Computed values

| crystal | space group | case | measured | theory | remark | result |
|---|---|---|---|---|---|---|
| BNbO4 | I41/amd | +3% shear strain between [110] and [001] | - | PBE | - | hole mass (harmonic mean over directions) 1.901 m_e; energy relative to the unstrained cell 3.693 meV/atom; shear stress 4.342 GPa |
| SnHf2MoS8 | P3m1 | - | - | LDA | - | energy of formation -1.22 eV per atom |
| tetragonal Al2AsSb | P-4m2, no. 115 | - | - | PET-MAD-S 1.6 (machine-learned potential) | - | energy of formation -0.40 eV per atom |
| orthorhombic MoFeB | Fmmm, no. 69 | (001) plane strained biaxially by +3%, remaining dimensions unchanged | - | PBE | - | mean distance to the nearest neighbour 2.323 Å; shortest distance from Fe to its first shell of neighbours 2.320 Å; longest distance from Fe to its first shell of neighbours 3.007 Å |
| trigonal In4SeS3 | P-3m1, no. 164 | -1% biaxial strain parallel to (0001) | - | PET-OMAD-S+D3(BJ) (machine-learned potential) | - | volume 25.0 Å³ per atom |
| ZnSiN2 | P3m1 | - | - | SevenNet-l3i5 (machine-learned potential) | without LO-TO splitting | top optical phonon 1016 cm⁻¹ |
| KLiPbN2 | P-4m2 | - | - | PBE | - | shear modulus (Hill average) 18.15 GPa; Young's modulus (Hill average) 47.55 GPa; elastic constant C11 90.28 GPa; elastic constant C12 28.73 GPa; elastic constant C13 18.56 GPa; elastic constant C33 68.14 GPa |
| In4Se3S | P3m1 | - | - | PBEsol | - | calculated smallest direct gap 0.414 eV |
| trigonal GaBNSb | P3m1, no. 156 | +1.8% shear deformation between [11-20] and [1-100] | - | PET-OMat-S (machine-learned potential) | - | energy relative to the unstrained cell 0.872 meV/atom; shear stress 1.050 GPa |
| ScInN2 | P3m1 | on the lattice of ScGaN2 | - | PBE | - | lowest optical phonon at the zone centre (negative if imaginary) 104.2 cm⁻¹; mean electronic relative permittivity 6.469 |
| monoclinic V3GeO8 | C2, no. 5 | - | - | r2SCAN | - | net moment 0.25 μB per atom |
| rhombohedral GaIn3O6 | R-3, no. 148 | - | - | PBE | - | density 6.553 g/cm³; mean distance to the nearest neighbour 2.075 Å; lattice constant a 5.435 Å; lattice constant c 15.16 Å; mean distance from the In site to its 6 nearest neighbours 2.229 Å |
| trigonal Zn4SSeTe2 | P3m1, no. 156 | - | - | MS2 | doubtful: it includes the strain energy of another functional's geometry | energy of formation -0.51 eV per atom |
| PbZrO3 | P4mm | -2.25% biaxial strain in the (001) plane | unstrained PbZrO3 (Pbam): volume = 14.27 Å³/atom (100 K, diffraction) | PET-MAD-S 1.6 (machine-learned potential) | - | volume 14.4 Å³ per atom |
| orthorhombic CdPbSSe | Pmm2, no. 25 | - | - | r2SCAN | - | mean electron mass 0.45 electron masses |
| monoclinic SnSi7C5Ge3 | Pm, no. 6 | - | - | LAK | doubtful: it includes the strain energy of another functional's geometry | energy of formation 0.58 eV per atom |
| orthorhombic HgZn4Se4Te | Imm2, no. 44 | -2.4% biaxial strain parallel to (001) | - | PET-OMAD-S (machine-learned potential) | - | volume 24.2 Å³ per atom |
| trigonal ScGe2SbS5 | P3m1, no. 156 | - | - | GW (G₀W₀@PBE) | - | calculated band gap 0.99 eV |
| tetragonal Cs2ClBr | P4/mmm, no. 123 | (001) plane strained biaxially by +3.6%, remaining dimensions unchanged | - | PBEsol | - | calculated smallest direct gap 4.436 eV |
| monoclinic Sn3Ge4Te7 | C2/m, no. 12 | +3% biaxial strain parallel to (010) | - | PET-MAD-S 1.6 (machine-learned potential) | - | volume 30.4 Å³ per atom |
| orthorhombic Ca2BiNbO6 | Pmm2, no. 25 | - | - | PBE | doubtful | hole mass (harmonic mean over directions) 1.123 m_e |
| TaSbO5 | P2/m | +2.4% biaxial strain in the (001) plane, other dimensions held | - | r2SCAN | doubtful: it includes the strain energy of another functional's geometry | energy relative to the unstrained cell 45.84 meV/atom |
| BiSbI6 | - | 2D slab, under an in-plane biaxial strain of +1.6% | - | LDA | - | energy relative to the unstrained cell 1.919 meV/atom; mean in-plane stress, positive in tension 0.302 N/m |
| MnCrS2Br2 | - | 2D slab, lattice parameters set to CoCrS2Br2 values | - | PBEsol | - | mean distance to the nearest neighbour 2.352 Å; height between the outermost atoms 5.598 Å; mean distance from the Mn site to its 6 nearest neighbours 2.358 Å |